First-principles data

We ran hybrid DFT (HSE06) on In3Ga3PSb5 (Pmm2, #25) and found that its calculated E_gap is 0.00 eV.

When Co2PdAl4 (Imm2, #44) is calculated with HSE03, the calculated E_gap is 0.00 eV.

We ran DFT (PBEsol) on Ba2PtCu (R3m) and found that its calculated E_gap is 0.00 eV.

When ZrSSe (alloy, P-3m1) is measured, the band gap is 1.32 eV (optical absorption). When ZrSSe (Cm, #8) is calculated with SOGGA (remark: doubtful: the gap is so narrow that the bands may be crossed or inverted), the calculated E_gap is 0.12 eV.